Simulation summary

Compound; Symmetry; Case; Functional; Remark; Result; expt.
CdSbSe2I; C2/m; (100) facet, 13.5 Å slab; HISS+SOC; -; theoretical minimum direct energy gap 1.455 eV; -
MoTe2; P-6m2; -; DFT-HSE06; -; theoretical minimum direct energy gap 1.403 eV; MoTe2 (P63/mmc): smallest direct gap = 1.06 eV (roughly, as the A exciton's energy, at an unstated temperature, by spectroscopic ellipsometry, on exfoliated multilayer flakes)
Ti2Pd2InBi; I-42d; -; sX-LDA; -; theoretical minimum direct energy gap 0.205 eV; -
BaSrCdAs2; Cmc2_1; (110) facet, 8.7 Å slab; DFT-PBEsol; -; theoretical minimum direct energy gap 0.769 eV; -
Rb2GeBr2I2; I4/mmm; -; DFT-HSE06; -; theoretical minimum direct energy gap 1.758 eV; -
ordered Hg0.2Zn0.8Se0.2Te0.8; R3m; (11-20) facet, 4.3 Å slab; DFT-HSE06; -; theoretical minimum direct energy gap 2.881 eV; -
CsNaZnS2; C2/c; -; DFT (LDA); -; theoretical minimum direct energy gap 2.194 eV; -
Ca3Al2O6; I4/mmm; (101) surface, 7.2 Å film; DFT (LDA); -; theoretical minimum direct energy gap 3.397 eV; -
ordered AgIn0.5Ga0.5Te2; I-42m; (100) facet, 9.4 Å slab; HISS; -; theoretical minimum direct energy gap 1.421 eV; AgIn0.5Ga0.5Te2 (alloy, I-42d): band gap = 1.12 eV (film, 295 K, optical absorption edge)
Pb3Sn2S2Se3; R3m; (11-20) facet, 4.2 Å slab; DFT-HSE06; -; theoretical minimum direct energy gap 1.945 eV; -
YNbO4; P2/c; (010) surface, 16.2 Å film; DFT-HSE06; -; theoretical minimum direct energy gap 4.875 eV; bulk YNbO4 (C2/c): band gap = 4.1 eV
ScPS4; P-1; two-dimensional (2D) nanosheet, 1 layer thick; HSE06+D3; -; "theoretical minimum direct energy gap 3.187 eV; harmonic mean of the directional hole effective masses 1.560 m₀"; -
MgF2; -; (110) film, about 10 Å thick, with Br for the outermost F; HISS; -; theoretical minimum direct energy gap 2.954 eV; -
Ra2Sn; Fm-3m; (111) facet, 9.8 Å slab; r2SCAN+SOC; -; theoretical minimum direct energy gap 0.640 eV; -
double perovskite LiLa2NbO6; -; (010) facet, 5.8 Å slab; DFT-HSE06; -; theoretical minimum direct energy gap 4.731 eV; -
CdHgS2; Pna21; (100) surface, 7.2 Å film; sX-LDA; -; theoretical minimum direct energy gap 1.801 eV; -
YAgAl4Ge2; R-3m; (11-20) surface, 6.3 Å film; HISS; doubtful; theoretical minimum direct energy gap 0.284 eV; -
RuSe2; C2/m; two-dimensional (2D) nanosheet, 2-layer; HSE06+D3; -; theoretical minimum direct energy gap 1.298 eV; -
Al4AsSb3; P3m1; (11-20) surface, 8.5 Å film; HSEsol; -; theoretical minimum direct energy gap 1.888 eV; -
FrNa2AsS4; I-42m; (100) facet, 10.8 Å slab; DFT-HSE06; -; theoretical minimum direct energy gap 3.295 eV; -
K2S3; Cmc2_1; (100) facet, 7.2 Å slab; DFT-r2SCAN; -; theoretical minimum direct energy gap 2.027 eV; -
rock-salt NaCl; Fm-3m; -; HSE06@PBE; -; theoretical minimum direct energy gap 6.513 eV; band gap = 8.5 eV (NaCl structure, approximate value)
AgPS; Pnma; -; DFT-r2SCAN; -; theoretical minimum direct energy gap 0.490 eV; -
MgBeSe2; P3m1; (11-20) surface, 11.6 Å film; DFT-r2SCAN; -; theoretical minimum direct energy gap 3.617 eV; -
ordered GaAs0.4Sb0.6; I-4m2; (100) facet, 6.3 Å slab; DFT-PBEsol; doubtful: the gap is so narrow that the bands may be crossed or inverted; theoretical minimum direct energy gap 0.276 eV; -
CuBiSF2; Cmcm; (100) facet, 3.8 Å slab; DFT-HSE06; -; theoretical minimum direct energy gap 3.750 eV; -
wolframite-type ScNbO4; P2/c; -; DFT-PBEsol; -; theoretical minimum direct energy gap 3.588 eV; band gap = 4.8 eV (monoclinic wolframite-type, powder, UV-vis diffuse reflectance)
chalcopyrite AgInSe2; I-42d; (110) facet, 4.3 Å slab; DFT-PBEsol; -; theoretical minimum direct energy gap 1.923 eV; bulk AgInSe2 (chalcopyrite, I-42d): band gap = 1.24 eV (direct)
monoclinic Lu2O3; -; (100) facet, 17.9 Å slab; DFT-HSE06; -; theoretical minimum direct energy gap 4.796 eV; bulk Lu2O3 (Ia-3): band gap = 5.5 eV (optical edge)
HfS2; R-3m; sheet, 1 layer; HSE06+D3; -; "theoretical minimum direct energy gap 3.001 eV; harmonic mean of the directional hole effective masses 0.256 m₀"; -
MgPb4S4Se; Imm2; (100) surface, 8.1 Å film; DFT-r2SCAN; -; theoretical minimum direct energy gap 1.774 eV; -
RhNbSe2Te2; Pm; sheet, 1 layer; MVS; doubtful: the gap is so narrow that the bands may be crossed or inverted; theoretical minimum direct energy gap 0.165 eV; -